MACE-MPA-0 (machine-learned potential) predicts that CuInPCl in I212121 (-1% biaxial strain in the (001) plane) has a volume of 24.5 Å³/atom.
DFT-LDA predicts that a sheet of indium monoselenide (+1% biaxial strain in its plane) (remark: without LO-TO splitting) has a highest zone-center phonon frequency of 230 cm-1.
GGA-PBEsol predicts that alpha-hafnium (+1% uniaxial strain along [11-20]) has a density of states within about 0.2 eV of the Fermi level of 0.796 states/eV per atom and a mean Fermi velocity of 3.976 10⁵ m/s.
revPBE+D3(BJ) gives tin monoxide in Pmn2_1, #31 (-1% uniaxial strain along [001]) (remark: doubtful: it relaxed to a cell whose proportions differ from the given one's by over 8%) a volume of 17.5 Å³/atom. Experimentally, unstrained SnO (P4/nmm) has a volume of 17.46 Å³/atom (diffraction).
PBE+U predicts that Fe2BiAsO6 in Cmc2_1, #36 has a lattice constant a of 8.257 Å, a lattice constant b of 12.39 Å and a lattice constant c of 5.448 Å.
MACE-MPA-0 (machine-learned potential) gives LuScNiO4 in I4mm a lowest optical phonon at the zone centre (negative if imaginary) of -198.0 cm⁻¹.
PET-OMAD-S (machine-learned potential) predicts that KHgCl3 in Pm-3m, #221 has a volume of 28.4 Å³/atom.
MACE-MPA-0 (machine-learned potential) predicts that Ge2ZrTiO6 in I4mm, #107 has a volume of 14.2 Å³/atom.